Within hybrid DFT (HSE06), Ag3TeF8 [C222] is found to have a theoretical band gap of 0.32 eV.

BiZnO2I [P2_1/m] was studied in r2SCAN+rVV10, where its volume equals 21.0 Å³ per atom.

GeAsTe3 [P21/m] was studied in r2SCAN+rVV10, where its shear modulus equals 15.5 GPa, its Young's modulus equals 40.4 GPa, its Poisson ratio equals 0.30, its density equals 6.15 g/cm³, its hydrostatic bulk modulus equals 32.2 GPa and its universal anisotropy index equals 1.1.

Within DFT (r2SCAN), Mn(BH4)2 [I41/acd] is found to have a bulk over shear modulus of 2.33, a longitudinal sound speed of 5.46 km/s, a transverse sound speed of 2.85 km/s, a mean sound speed of 3.19 km/s, a Debye temperature of 473 K and a minimum lattice thermal conductivity of 1.5 W/(m K).

CsCl-type EuCd was studied in DFT (r2SCAN), where its bulk modulus equals 34 GPa.

Within DFT (r2SCAN), HfTiSi2As2 [P4mm] is found to have an interband ε2 (3 eV) of 22 and an interband ε2 (5 eV) of 15.

Within r2SCAN+rVV10, Rb2ZrI4Br2 [I4/mmm] is found to have a theoretical least direct gap with spin-orbit coupling of 1.89 eV.

Within r2SCAN+rVV10, In2TeSe2 [C2/m] is found to have a hole mass (along b) of 0.16 m_e, a hole mass (normal to the ab plane) of 1.6 m_e and a hole mass (along a) of 9.8 m_e.

CuAu5Zn4 [P4/mmm] was studied in DFT (r2SCAN), where its wavelength (dip in reflectance) equals 480 nm and its reflectance (dip in reflectance) equals 61 %.

LaHfPd4Al2 [P-6m2] was studied in DFT (r2SCAN), where its wavelength (dip in reflectance) equals 540 nm and its reflectance (dip in reflectance) equals 32 %.

BaSn(IO3)6 [R3] was studied in DFT (r2SCAN), where its electrons per atom (filled shells, I 5p) equals 2.2, its band centre from the valence band top (filled shells, I 5p) equals -5.00 eV, its electrons per atom (filled shells, O 2p) equals 5.0 and its band centre from the valence band top (filled shells, O 2p) equals -2.27 eV.

Ce3Pr2NdN6 [C2/m] was studied in DFT (r2SCAN), where its states at the Fermi level equals 0.52 per eV per atom.

Within r2SCAN+rVV10, MgTe [I4/m] is found to have a volume of 39.0 Å³ per atom. In experiments on MgTe (P63mc), the volume is 32.42 Å³/atom (diffraction).

K4P3 [Cmcm] was studied in r2SCAN+rVV10, where its interband ε2 (0.5 eV) equals 0.11, its interband ε2 (0.75 eV) equals 0.01, its interband ε2 (1 eV) equals 0.16, its interband ε2 (1.25 eV) equals 0.52, its interband ε2 (1.5 eV) equals 1.7 and its interband ε2 (2 eV) equals 1.5.

Within hybrid DFT (HSE06), Tl3PaF8 [Pm-3m] is found to have a theoretical least direct gap of 4.42 eV, a theoretical band gap with spin-orbit coupling of 4.25 eV and a theoretical least direct gap with spin-orbit coupling of 4.25 eV.

Ca8AuAs5 [I-4] was studied in r2SCAN+rVV10, where its mean electron effective mass equals 1.90 electron masses.

Within r2SCAN+rVV10, K3Sc3NpTe8 [R-3m] is found to have a theoretical band gap of 0.61 eV.

ZnPuF5 [C2/c] was studied in r2SCAN+U, where its sizes of spin moments (with spin-orbit coupling, Pu) equals 4.20 μB.

C24H34N4O6 [P-1] was studied in r2SCAN+rVV10, where its mean Bader charge (C) equals 0.39 e, its mean Bader charge (H) equals 0.10 e, its mean Bader charge (O) equals -1.25 e and its mean Bader charge (N) equals -1.35 e.

Within DFT (r2SCAN), Na3TcO4 [P2/c] is found to have a volume of 11.6 Å³ per atom.

Within DFT (r2SCAN), BaNi2Ge [Pmmn] is found to have an electrons per atom (filled shells, Ge 4p) of 3.6 and a band centre from the Fermi level (filled shells, Ge 4p) of -3.39 eV.

Within DFT (r2SCAN), AlB2 [P6/mmm] is found to have a mean Bader basin volume (Al) of 4.3 Å³ and a mean Bader basin volume (B) of 10.5 Å³.

Within DFT (r2SCAN), Pt2AuGe4 [C2/m] is found to have a nearest neighbours (Pt–Ge) of 2.50 Å and a nearest neighbours (Au–Ge) of 2.62 Å.

Within r2SCAN+rVV10, C8H18N8O4S2 [P21/c] is found to have a field gradient Vzz (S) of 21.0 ×10²¹ V/m², a field gradient's asymmetry (S) of 0.60, a quadrupole coupling size (S) of 35.2 MHz and a highest NQR line (S) of 18.6 MHz.